Crystal  Symmetry  System  Functional  Calculated band gap [eV]  expt.
tetragonal BaYAgCuO5  P4mm, #99  -  SCAN  0.0  -
cubic Au3Al  Pm-3m, #221  -  DFT-PBEsol  0.0  -
rhombohedral InGaAl2O6  R3, #146  at 7.5 gigapascals  GW (G0W0 from PBE)  5.6  -
TiMo  C2/m  +1.5% uniaxial strain along [001]  DFT (LDA)  0.0  -
rhombohedral Sc2InGaO6  R3, #146  under +4.5% shear between [0001] and [11-20]  HSEsol  5.3  -
HgBe7Te8  Pm  -  r²SCAN+D4  1.4  -
rhombohedral BeZnS2  R3m, #160  +3% (0001) biaxial strain, out-of-plane dimension fixed  DFT (LDA)  2.9  -
cubic aluminum nitride  Fm-3m, #225  under +2.4% shear between [001] and [110]  DFT (r2SCAN)  5.2  unstrained AlN (wurtzite, P63mc): band gap = 6.28 eV (300 K)
tetragonal PbTiO2S  P4/mmm, #123  -  hybrid DFT (HSE06)  0.9  -
trigonal Ga6PAs5  P3m1, #156  -  DFT-PBEsol  0.6  -
Cd2Zn2S3Se  P3m1  +3% biaxial strain in the (0001) plane, other dimensions held  GLLB-SC  1.8  -
tetragonal Sc3Ga2N5  I4/mmm, #139  -  HSE06+D3(BJ)-ATM  1.3  -
zinc blende gallium nitride  -  +3% (001) biaxial strain, out-of-plane dimension fixed  DFT-PBEsol  1.2  unstrained GaN (zincblende, F-43m): band gap = 3.3 eV (0 K, direct)
orthorhombic ZrPtSi2  Pmc21, #26  +2% uniaxial deformation along [010]  DFT-PBE  0.0  -
tetragonal TiVFe2  P4/mmm, #123  +2.4% uniaxial deformation along [001]  DFT (LDA)  0.0  -
Ga2InP2As  Imm2  -2.4% uniaxial strain along [100]  DFT (r2SCAN)  1.1  -
monoclinic Li2TaNbO6  C2, #5  -1% uniaxial deformation along [010]  DFT-PBE  3.8  -
C15 Laves phase TaV2  -  +0.8% uniaxial deformation along [111]  DFT-PBEsol  0.0  unstrained TaV2 (C-15, Fd-3m): band gap = 0 eV (a metal, no gap)
hexagonal potassium antimonide  -  -  PBEsol0  1.6  band gap = 1.1 eV (hexagonal, Na3As type, n-type)
rhombohedral MnBi2P2I2  R-3m, #166  -1.5% (0001) biaxial strain  LDA (VWN)  0.0  -
Ba2TiSnO6  Amm2  -  hybrid DFT (HSE06)  3.8  -
WMo3O8  P2/m  -  DFT-PBEsol  0.0  -
InGaAlAs3  Imm2  -  GW (G0W0 from PBE)  1.0  -
hexagonal WMoS4  P-6m2, #187  +2% (0001) biaxial strain, out-of-plane dimension fixed  LDA+SOC  0.6  unstrained WMoS4 (alloy, P63/mmc): band gap = 1.4 eV (photoluminescence at ambient conditions)
cubic perovskite PbSnO3  Pm-3m  -  SCAN  2.2  PbSnO3 (Fd-3m): band gap = 2.8 eV (powder, UV-vis diffuse reflectance)
cubic strontium zirconate  -  -  DFT-PBEsol  3.3  -
orthorhombic GaB3N2As2  Pmm2, #25  -  DFT (LDA)  0.2  -
HfZrSiGeTe8  -  sheet, +1% uniaxial strain along a shortest lattice vector  HSE06@PBE  1.4  -
tetragonal K2ClF  P4/mmm, #123  -  r²SCANh  6.5  -
cubic Ag4NBr  P-43m, #215  -  DFT-PBEsol  0.4  -
tetragonal perovskite SRO  I4/mcm, #140  [110] axis strained by +3%, remaining dimensions unchanged  PW91  0.0  unstrained SrRuO3 (phase not stated): band gap = 0 eV (metallic, no gap)
HfMoSe3Te  P3m1  -  rev-vdW-DF2  0.0  -